Simulation summary

formula, symmetry, case, method, remark, result, measured
Zn2HgCd5Se8, P3m1, uniaxial [0001] strain of +1%, PBE, -, volume 28.5 A^3/atom, -
vacancy-ordered double perovskite rubidium hexabromostannate, -, cell parameters taken from Rb2SnCl6, PBE, without LO-TO splitting, maximum zone-center phonon frequency (no LO-TO splitting) 215 cm-1, -
InSbSeTe2, Imm2, +2.4% biaxial strain parallel to (001), PBEsol, -, volume 29.2 A^3/atom, -
GeSi4C5, R3m, P = 1 GPa, rev-vdW-DF2, -, volume 11.6 A^3/atom, -
Pb4NF4Cl, Cm, cell parameters taken from Sn4NF4Cl, HSE06@PBE, -, theoretical smallest valence-to-conduction band gap at the same k-point 2.638 eV, -
Ga2TeSe, R3m, -0.5% biaxial strain parallel to (0001), PBE+D3(BJ), -, energy relative to the unstrained structure 0.470 meV atom⁻¹; mean biaxial stress (tension positive) -0.470 GPa, -
WMoSe3Te, -, "sheet, +1.5% uniaxial strain along a shortest lattice vector, other dimensions held", PBE, -, "energy relative to the unstrained structure 2.386 meV atom⁻¹; in-plane uniaxial stress (+ tensile, − compressive) 1.506 N/m", -
bct tin, I4/mmm, -, r²SCAN, -, elastic stiffness coefficient c13 49.04 GPa; elastic stiffness coefficient c33 65.86 GPa; elastic stiffness coefficient c44 9.65 GPa; Voigt-Reuss-Hill Poisson ratio ν_VRH 0.401; isotropic aggregate V_P 2.991 km s⁻¹; isotropic aggregate V_S 1.214 km s⁻¹, "Sn (I41/amd): Poisson's ratio = 0.33 (293 K, annealed), longitudinal speed of sound = 3.43 km/s; Sn (β-Sn (white), I41/amd): transverse speed of sound = 1650 m/s (293 K)"
Ga2InSc3N6, P3m1, -, WC, -, theoretical E_gap 1.00 eV, -
VZrSe2Te2, -, 2D sheet, WC, doubtful, E_vac − E_F 4.88 eV, -
Ga3PAs2, Imm2, -, r²SCAN, doubtful: it includes the strain energy of another functional's geometry, formation enthalpy -0.47 eV/atom, -
Ga2BaH2, P-3m1, uniaxial [0001] strain of -3%, r²SCAN, -, theoretical E_gap 0.00 eV, -
HInO2, Pmn2_1, uniaxial [001] strain of +3%, PBEsol, -, average electron effective mass 0.23 m_0, -
NbAlPbLaO6, F-43m, -1% biaxial strain parallel to (111), vdW-DF-cx, -, average DOS within approximately ±0.2 eV of the Fermi level 0.497 states/eV per atom, -
Fe2Gd, F-43m, -, LDA, doubtful, net magnetic moment μ 3.28 μ_B/atom, "Fe2Gd (Fd-3m): net moment = 1.31 μB/atom (at 5 K, by SQUID magnetometry, on a polycrystal)"
Ni2PtMn, Pmm2, -, SevenNet-0 (machine-learned potential), -, bulk modulus B_0 145 GPa, -
PtMnF6, R-3, -, PBE, not the ground state, calculated density 5.191 g/cm³; average nearest-neighbor distance ⟨d_NN⟩ 1.999 Å; a 5.374 Å; unit cell dimension c 13.96 Å; avg. NN distance at the Mn site (6 neighbors) 2.047 Å, "density = 5.64 g/cm³ (LiSbF6 type, powder), a = 5.09, c = 14.23 Å"
AlBN2, P-3m1, P = 6 GPa, PBE+D3(BJ), -, volume 10.6 A^3/atom, -
GaAl3As3Sb, Ima2, -, PBE, -, m_h* (harmonic average over directions) 0.192 m_0, -
Al2O3, Cmc21, -, PBEsol, -, theoretical E_gap 4.16 eV, Al2O3 (R-3c): band gap = 9.0 eV
TiAl2BaO6, R32, -, vdW-DF, -, theoretical E_gap 1.56 eV, -
Cd3SeTe2, P3m1, "+2% uniaxial strain along [0001], other dimensions held", r²SCAN, -, average nearest-neighbor distance ⟨d_NN⟩ 2.766 Å; shortest center-to-vertex distance in the Te coordination polyhedron 2.827 Å; distance from tellurium to the furthest atom in its first coordination sphere 2.876 Å, -
beta-NaS, P63/mmc, "+3% biaxial strain in the (0001) plane, other dimensions held", PBEsol, -, average electron effective mass 0.55 m_0, -
TiCaNP, R3m, cell parameters taken from CaHfNP, PBE, -, average DOS within approximately ±0.2 eV of the Fermi level 0.217 states/eV per atom; mean Fermi velocity ⟨v_F⟩ 4.313 10⁵ m/s, -
Na3F2Cl, C2/m, -, r²SCAN, -, average electron effective mass 0.51 m_0, -
TiHfGe2, Cmmm, -, MS2, doubtful, mean Fermi velocity ⟨v_F⟩ 4.379 10⁵ m/s, -
B2 iron monoaluminide, -, P = 7.5 GPa, LDA, -, theoretical E_gap 0.00 eV, "FeAl (Pm-3m) at ambient pressure: band gap = 0 eV (metallic, no gap)"
IrNiSi4, P4/mmm, -, MACE-MPA-0 (machine-learned potential), -, volume 14.5 A^3/atom, -
Ti2CN, R-3m, -, rSCAN, -, volume 9.8 A^3/atom, -
ScBi2FeO6, R3, +2.4% biaxial strain in the (0001) plane, PBEsol, -, relative change in the (0001) interplanar spacing -1.863 %, -
cubic ZrO2, Fm-3m, at 12 GPa, GW (G0W0@LDA), -, theoretical smallest valence-to-conduction band gap at the same k-point 5.557 eV, "ZrO2 (monoclinic, P21/c) at ambient pressure: smallest direct gap = 5.3 eV (electron energy loss spectroscopy)"
GeBiInSe4, I-4m2, -, optB88-vdW, -, volume 27.9 A^3/atom, -